Q: What does PBEsol give for Sn substituting for In (next to 4 N) in In5AlN4As2 (Cm, No. 8) (1-in-15 replacement)?
A: The a is 6.424 Å, the b-axis length is 11.26 Å, the lattice constant c is 6.434 Å, the mean dopant–neighbour distance over the 4 closest atoms is 2.253 Å and the lattice volume change on a per-atom basis is 0.333 %.

Task: estimate the PBE result for W3GeSi5 (Imm2, No. 44).
Answer: a 3.250 Å, b-axis length 9.752 Å and lattice constant c 7.931 Å

Task: estimate the PBE result for Mg substituting for In in InGaAl2O6 (R3, No. 146) (1-in-4 replacement).
Answer: a 5.035 Å, lattice constant c 13.68 Å, mean dopant–neighbour distance over the 6 closest atoms 2.136 Å and lattice volume change on a per-atom basis -1.165 %

Task: estimate the PBEsol result for Ga3Al2N5 (Cm).
Answer: a 10.43 Å, b-axis length 3.147 Å, lattice constant c 7.705 Å, theoretical density 5.028 g/cm³, mean nearest-neighbor separation 1.907 Å and β (conventional cell) 119.5 deg

Q: What does r²SCAN give for monoclinic KO3Cl?
A: The a is 4.656 Å, the b-axis length is 5.569 Å, the lattice constant c is 6.902 Å, the theoretical density is 2.390 g/cm³, the mean nearest-neighbor separation is 1.752 Å and the β (conventional cell) is 107.9 deg.
In experiments on it, a = 4.657, b = 5.591, c = 7.099 Å (single crystal, single-crystal X-ray diffraction, on the paper's own axes) and the density is 2.32 g/cm³ (monoclinic, specific gravity).

Q: What does PBEsol give for Hf substituting for Ti in rock-salt TiC (Fm-3m, No. 225) (1-in-16 replacement)?
A: The a is 4.316 Å, the mean dopant–neighbour distance over the 6 closest atoms is 2.205 Å and the lattice volume change on a per-atom basis is 1.605 %.

Q: What does PBEsol give for Se substituting for Sb (next to 3 Ga and 1 In) in ordered In0.5Ga0.5Sb (P3m1, No. 156) (Se doping level: 5.56%)?
A: The a is 4.461 Å, the lattice constant c is 7.313 Å, the mean dopant–neighbour distance over the 4 closest atoms is 2.695 Å and the lattice volume change on a per-atom basis is -0.206 %.

Q: What does rVV10 give for WMoSTe3 (C2/m, No. 12)?
A: The a is 28.10 Å, the b-axis length is 3.513 Å, the lattice constant c is 6.047 Å, the theoretical density is 7.802 g/cm³, the mean nearest-neighbor separation is 2.602 Å and the β (conventional cell) is 97.87 deg.

Q: What does PBEsol give for C substituting for P (site 1 of 2) in Mn6Ni16P7 (Fm-3m, No. 225) (1-in-7 replacement)?
A: The a is 10.74 Å, the mean dopant–neighbour distance over the 8 closest atoms is 2.082 Å and the lattice volume change on a per-atom basis is -2.776 %.

Q: What does r²SCAN give for YSc2N3 (C2/m, No. 12)?
A: The a is 17.07 Å, the b-axis length is 3.287 Å and the lattice constant c is 5.708 Å.

Q: What does PBEsol give for A15 Nb3Sn?
A: The a is 5.255 Å, the theoretical density is 9.093 g/cm³, the mean nearest-neighbor separation is 2.705 Å and the average distance between Sn and its 12 nearest neighbours is 2.938 Å.
As measured, Nb3Sn (Pm-3n) has a = 5.289 Å (Cr3Si type, 75 at.% Nb) and a density of 8.92 g/cm³ (Cr3Si type, from X-ray cell, X-ray density).

Task: estimate the PBE+D3(BJ) result for MoSeTe (P-6m2, No. 187).
Answer: a 3.378 Å and lattice constant c 13.18 Å